Calculations on Ca<sub>16</sub>SnV<sub>15</sub>O<sub>48</sub> (No. 2) with r2SCAN+U yield a B<sub>0</sub> of 187 GPa.
Calculations on ottemannite Sn<sub>2</sub>S<sub>3</sub> with r2SCAN+rVV10 yield a B<sub>0</sub> of 30 GPa.
Calculations on ZnGeTeO6 (P42nm) with r2SCAN+rVV10 yield a B<sub>0</sub> of 212 GPa.
With LDA, we obtain for SbAs (No. 160) a B<sub>0</sub> of 55 GPa.
With r2SCAN, we obtain for rock salt SrO a B<sub>0</sub> of 94 GPa. In experiments on it, the bulk modulus is 86.7 GPa (rocksalt).
Calculations on HfTaC<sub>2</sub> (No. 123) with r2SCAN yield a B<sub>0</sub> of 293 GPa.
With r2SCAN+U, we obtain for Cu<sub>7</sub>Cr<sub>8</sub>SnO<sub>32</sub> (No. 2) a B<sub>0</sub> of 55 GPa.
With r2SCAN, we obtain for SmVO4 (I41/amd) a B<sub>0</sub> of 134 GPa. Experimentally, it has a bulk modulus of 129 GPa (powder, high-pressure X-ray diffraction in methanol-ethanol-water).
With r2SCAN, we obtain for Rh<sub>2</sub>Zn<sub>2</sub>B (No. 63) a B<sub>0</sub> of 191 GPa.
With r2SCAN, we obtain for Nb<sub>15</sub>CoB<sub>16</sub> (No. 35) a B<sub>0</sub> of 265 GPa.
Calculations on orthorhombic perovskite YCoO<sub>3</sub> with r2SCAN+U yield a B<sub>0</sub> of 219 GPa.
With r2SCAN, we obtain for Lu3Sb5O12 (I-43m) a B<sub>0</sub> of 77 GPa.